Computed values

## sodium lanthanum sulfide (No. 166)
r2SCAN, of the electrons alone, at long wavelengths results
refraction index: 2.179
birefringence magnitude: 0.253

## copper(II) selenide (No. 186)
DFT-r2SCAN results
heat of formation: -0.2 eV atom⁻¹
experiment: CuSe (α, P63/mmc): formation enthalpy = -39.5 kJ/mol (298.15 K, direct synthesis calorimetry)

## Cs1 F4 Lu1 (No. 14), gap: own, wavelength: 589, thickness: 500
DFT-r2SCAN results
589 nm birefringence: 0.017
Abbe number (νd): 69.6

## Be2 Cu1 Pt1 (No. 123)
isotropic Eliashberg theory in r2SCAN results
Tc (iso. Eliashberg, r2SCAN): 2.7 K

## ordered Sn0.5Ge0.5F2 (No. 4)
optB86b-vdW results
V/N: 17 Å^3/atom

## B1 K1 O7 P2 (No. 2)
r2SCAN, of the electrons alone, at long wavelengths results
birefringence magnitude: 0.036
refraction index: 1.486

## Br3 In1 Mg1 (No. 148)
DFT-HSE06 results
computed band gap Eg: 3.4 eV

## Bi1 F6 Xe2 Y1 (No. 225)
DFT-r2SCAN results
heat of formation: -2.6 eV atom⁻¹

## hafnium diantimonide (No. 129)
DFT-r2SCAN results
V/N: 24 Å^3/atom
experiment: HfSb2 (Pnnm): volume = 24.00 Å³/atom (diffraction)

## Bi2SeS2 (R-3m)
r2SCAN+rVV10 results
static εr: 58

## Na15Pb4 (I-43d)
DFT-r2SCAN results
remark: the magnetic order is undecided
net spin moment: 0.0 Bohr magnetons per atom

## M'-yttrium tantalate (No. 13)
DFT-r2SCAN results
D_calc: 7.52 g/cm^3
formation energy with respect to competing phases: -65 meV per atom
cohesive energy per atom: 7.44 eV atom⁻¹
experiment: YTaO4 (M' monoclinic, P2/c): density = 7.55 g/cm³ (lightly doped phosphor)

## Hf1 N2 Th1 (No. 166)
DFT-r2SCAN results
photon-energy span of the optically clear window above the lowest-lying plasmon mode: 0.00 eV
width of the photon-energy range with indefinite permittivity: 0.00 eV
CIE 1976 a,b chroma: 41
perceptual lightness L*: 88
a* (CIE 1976 L*a*b*): -10
CIELAB yellow-blue coordinate b*: 40

## Ba1 Bi1 Li1 Te1 (No. 139)
r2SCAN+rVV10 results
net spin moment: 0.0 Bohr magnetons per atom

## Ge2 Ni1 Sr1 (No. 63)
DFT-r2SCAN results
average C_abs/V of a small sphere in water (λ = 700–1350 nm): 8.8 μm² per μm³
average C_abs/V of a small sphere in water (λ = 400–700 nm): 20.4 μm² per μm³

## Ag1 Ga1 Se4 Si1 (No. 82)
DFT-r2SCAN results
D_calc: 4.98 g/cm^3
formation energy with respect to competing phases: 2 meV per atom
cohesive energy per atom: 3.46 eV atom⁻¹
experiment: Ag1 Ga1 Se4 Si1 (orthorhombic): density = 5.003 g/cm³ (180 K, calculated from X-ray cell)